hexagonal Pd3B [P6_322, #182] was studied in r²SCAN, where its a equals 5.034 Å, its cell length c equals 4.839 Å, its ρ equals 10.32 g/cc and its mean NN distance equals 2.091 Å. In the lab, Pd3B (Pnma) shows a density of 10.925 g/cm³ (X-ray).
Ga2InNAs2 [Cm] was studied in r²SCAN, where its a equals 12.93 Å, its b equals 3.805 Å, its cell length c equals 5.368 Å, its ρ equals 5.824 g/cc, its mean NN distance equals 2.180 Å and its average distance from In to the nearest atom equals 2.189 Å.
Within HSE06, Ga2Se2Te [I41md] (-3% biaxial strain in the (110) plane) is found to have an a of 7.333 Å, a cell length c of 10.57 Å, a ρ of 4.971 g/cc, a mean NN distance of 2.442 Å, a shortest Se nearest-neighbour distance of 2.411 Å and a longest center-to-vertex distance in the Se coordination polyhedron of 2.475 Å. In experiments on unstrained Ga2Se2Te (I41md), a = 7.261, c = 10.72 Å (diffraction).
Within r²SCAN, tetragonal Co2PtPdSi2 [P4mm, #99] (uniaxial [110] strain of +0.75%) is found to have an a of 3.571 Å, a cell length c of 5.921 Å, a ρ of 10.46 g/cc, a mean NN distance of 2.293 Å, a shortest Pd nearest-neighbour distance of 2.363 Å and a longest center-to-vertex distance in the Pd coordination polyhedron of 2.985 Å.
orthorhombic Be2PN3 [Cmc2_1, #36] (uniaxial [001] strain of -0.75%) was studied in r²SCAN, where its a equals 8.435 Å, its b equals 4.877 Å, its cell length c equals 4.530 Å, its ρ equals 3.244 g/cc, its mean NN distance equals 1.659 Å and its shortest N nearest-neighbour distance equals 1.606 Å. In the lab, Be2PN3 (Cmc21) shows a = 8.461, b = 4.878, c = 4.569 Å (powder X-ray diffraction, on the paper's own axes).
Within HSE06, SiO2 [P6322] is found to have an a of 5.077 Å, a cell length c of 8.555 Å, a ρ of 2.090 g/cc, a mean NN distance of 1.605 Å, a shortest O nearest-neighbour distance of 1.602 Å and a longest center-to-vertex distance in the O coordination polyhedron of 1.608 Å. Experimentally, it has a = 5.01 Å (β-tridymite (intermediate)). Experimentally, SiO2 (amorphous) has a density of 2.27 g/cm³ (300 K).
orthorhombic Al3NPAs [Imm2, #44] (-1% biaxial strain parallel to (001)) was studied in r²SCAN, where its a equals 3.640 Å, its b equals 3.644 Å, its cell length c equals 15.31 Å, its ρ equals 3.284 g/cc, its mean NN distance equals 2.176 Å and its shortest N nearest-neighbour distance equals 2.017 Å.
Within r²SCAN, trigonal In2AlN3 [P3m1, #156] (under 10 GPa) is found to have an a of 3.312 Å, a cell length c of 8.260 Å, a ρ of 6.320 g/cc, a mean NN distance of 1.983 Å, a shortest Al nearest-neighbour distance of 1.827 Å and a longest center-to-vertex distance in the Al coordination polyhedron of 1.981 Å.
orthorhombic ordered Ba0.5Ca0.5I2 [Cmmm, #65] was studied in r²SCAN, where its a equals 11.00 Å, its b equals 11.02 Å, its cell length c equals 4.910 Å, its ρ equals 3.822 g/cc, its mean NN distance equals 3.201 Å and its mean interatomic distance between barium and its 6 nearest neighbouring atoms equals 3.432 Å.
Sb2O5 [Fdd2] (+1% biaxial strain in the (001) plane) was studied in r²SCAN, where its a equals 9.116 Å, its b equals 18.44 Å, its ρ equals 5.300 g/cc, its mean NN distance equals 1.915 Å, its shortest Sb nearest-neighbour distance equals 1.907 Å and its longest center-to-vertex distance in the Sb coordination polyhedron equals 1.980 Å. Experimentally, unstrained Sb2O5 (C2/c) has a density of 6.7 g/cm³.
triclinic calcium pyrovanadate [P-1, #2] was studied in r²SCAN, where its a equals 6.662 Å, its b equals 6.942 Å, its cell length c equals 7.023 Å, its ρ equals 3.378 g/cc, its mean NN distance equals 1.819 Å and its shortest O nearest-neighbour distance equals 1.654 Å. In experiments on it, a = 6.668, b = 6.923, c = 7.018 Å (powder XRD, on the paper's own axes).
tetragonal BaLa2Ag [P4mm, #99] was studied in r²SCAN, where its a equals 3.920 Å, its cell length c equals 9.599 Å, its ρ equals 5.889 g/cc and its mean NN distance equals 3.422 Å.
monoclinic AlBN2 [Pm, #6] (under 10 GPa) was studied in r2SCAN+rVV10, where its a equals 2.764 Å, its b equals 2.764 Å, its cell length c equals 4.071 Å, its ρ equals 3.513 g/cc, its mean NN distance equals 1.674 Å and its shortest Al nearest-neighbour distance equals 1.815 Å.
Within HSE06, perovskite YGaO3 is found to have an a of 5.529 Å, a b of 7.539 Å, a cell length c of 5.249 Å, a ρ of 6.272 g/cc, a mean NN distance of 2.029 Å and a mean interatomic distance between gallium and its 6 nearest neighbouring atoms of 1.988 Å.
rhombohedral HgHfCl6 [R-3, #148] (uniaxial [0001] strain of +3%) was studied in r²SCAN, where its a equals 6.310 Å, its cell length c equals 18.06 Å, its ρ equals 4.735 g/cc, its mean NN distance equals 2.490 Å, its shortest Cl nearest-neighbour distance equals 2.461 Å and its longest center-to-vertex distance in the Cl coordination polyhedron equals 2.697 Å.
monoclinic Ge2BiSbSe5 [Cm, #8] (uniaxial [100] strain of +1%) was studied in r²SCAN, where its a equals 12.98 Å, its b equals 5.749 Å, its cell length c equals 9.137 Å, its ρ equals 5.789 g/cc, its mean NN distance equals 2.610 Å and its shortest Se nearest-neighbour distance equals 2.488 Å.
Within PBEsol, orthorhombic GaAl2P3 [Imm2, #44] (+2% biaxial strain parallel to (001)) is found to have an a of 3.939 Å, a b of 11.82 Å, a cell length c of 5.348 Å, a ρ of 2.890 g/cc, a mean NN distance of 2.379 Å and a shortest Al nearest-neighbour distance of 2.380 Å.
Within r2SCAN+D3(BJ), TaSe2 [P-6m2] is found to have an a of 3.448 Å, a cell length c of 25.69 Å, a ρ of 8.511 g/cc, a mean NN distance of 2.591 Å, a shortest Se nearest-neighbour distance of 2.589 Å and a longest center-to-vertex distance in the Se coordination polyhedron of 2.594 Å. As measured, it has a = 3.43, c = 25.55 Å (4H(a)) and a density of 8.665 g/cm³ (4Ha).
rhombohedral ordered CaS0.5Se0.5 [R-3m, #166] (-1.5% biaxial strain parallel to (0001)) was studied in r²SCAN, where its a equals 4.055 Å, its cell length c equals 20.39 Å, its ρ equals 3.280 g/cc, its mean NN distance equals 2.876 Å, its shortest Ca nearest-neighbour distance equals 2.858 Å and its longest center-to-vertex distance in the Ca coordination polyhedron equals 2.928 Å.
Within r²SCAN, orthorhombic NbV2C [Cmcm, #63] is found to have an a of 3.087 Å, a b of 8.871 Å, a cell length c of 6.919 Å, a ρ of 7.250 g/cc and a mean NN distance of 2.246 Å.
Within PBEsol, rhombohedral Ge5SSe2Te2 [R3m, #160] is found to have an a of 3.992 Å, a cell length c of 49.94 Å, a ρ of 5.842 g/cc and a mean NN distance of 2.714 Å.
Within r²SCAN, monoclinic Pb2Sn3HgS6 [Cm, #8] is found to have an a of 18.13 Å, a b of 4.136 Å, a cell length c of 8.754 Å, a ρ of 6.198 g/cc, a mean NN distance of 2.665 Å and an angle between the a and c axes of the conventional cell of 108.3 deg.
Within r²SCAN, monoclinic BiAlTe3 [P2_1/m, #11] is found to have an a of 8.343 Å, a b of 4.183 Å, a cell length c of 10.94 Å, a ρ of 5.387 g/cc, a mean NN distance of 2.768 Å and an angle between the a and c axes of the conventional cell of 91.75 deg.
Within r²SCAN, LaTiIr2Ga [I-4m2] is found to have an a of 4.091 Å, a cell length c of 11.54 Å, a ρ of 11.02 g/cc and a mean NN distance of 2.692 Å.
VGa3 [I4/mmm] was studied in r²SCAN, where its a equals 3.698 Å, its cell length c equals 8.412 Å, its ρ equals 7.508 g/cc and its mean NN distance equals 2.615 Å.
Within r²SCAN, tetragonal ordered AlP0.5As0.5 [P-4m2, #115] (-1% biaxial strain parallel to (110)) is found to have an a of 3.941 Å, a cell length c of 11.03 Å, a ρ of 3.100 g/cc, a mean NN distance of 2.398 Å, a shortest Al nearest-neighbour distance of 2.377 Å and a longest center-to-vertex distance in the Al coordination polyhedron of 2.433 Å.
Within r²SCAN, triclinic SrCu2SiSSe3 [P1, #1] is found to have an a of 6.055 Å, a b of 6.156 Å, a cell length c of 6.341 Å, a ρ of 4.672 g/cc, a mean NN distance of 2.361 Å and a shortest Si nearest-neighbour distance of 2.150 Å.
Within r²SCAN, tetragonal NiAuSn [I4/mmm, #139] is found to have an a of 4.062 Å, a cell length c of 12.55 Å, a ρ of 12.00 g/cc, a mean NN distance of 2.678 Å, a shortest Ni nearest-neighbour distance of 2.660 Å and a longest center-to-vertex distance in the Ni coordination polyhedron of 2.872 Å.
Within r²SCAN, orthorhombic Pt4AgTiCu4 [Pmmm, #47] (-3% biaxial strain parallel to (100)) is found to have an a of 2.951 Å, a b of 3.461 Å, a cell length c of 13.49 Å, a ρ of 14.35 g/cc, a mean NN distance of 2.619 Å and a shortest Pt nearest-neighbour distance of 2.612 Å.
monoclinic YScAl2N4 [C2/m, #12] (+1.2% biaxial strain parallel to (010)) was studied in r²SCAN, where its a equals 10.30 Å, its b equals 3.067 Å, its cell length c equals 5.598 Å, its ρ equals 4.636 g/cc, its mean NN distance equals 2.106 Å and its shortest N nearest-neighbour distance equals 2.045 Å.
TaCo2B2 [I4/mmm] (-0.75% biaxial strain in the (110) plane) was studied in r²SCAN, where its a equals 3.348 Å, its cell length c equals 8.359 Å, its ρ equals 11.36 g/cc, its mean NN distance equals 2.052 Å, its shortest Ta nearest-neighbour distance equals 2.524 Å and its longest center-to-vertex distance in the Ta coordination polyhedron equals 2.677 Å.
Within r²SCAN, Ba4Se3Te [I4/mmm] is found to have an a of 6.767 Å, a cell length c of 13.49 Å, a ρ of 4.911 g/cc, a mean NN distance of 3.332 Å, a shortest Ba nearest-neighbour distance of 3.261 Å and a longest center-to-vertex distance in the Ba coordination polyhedron of 3.486 Å.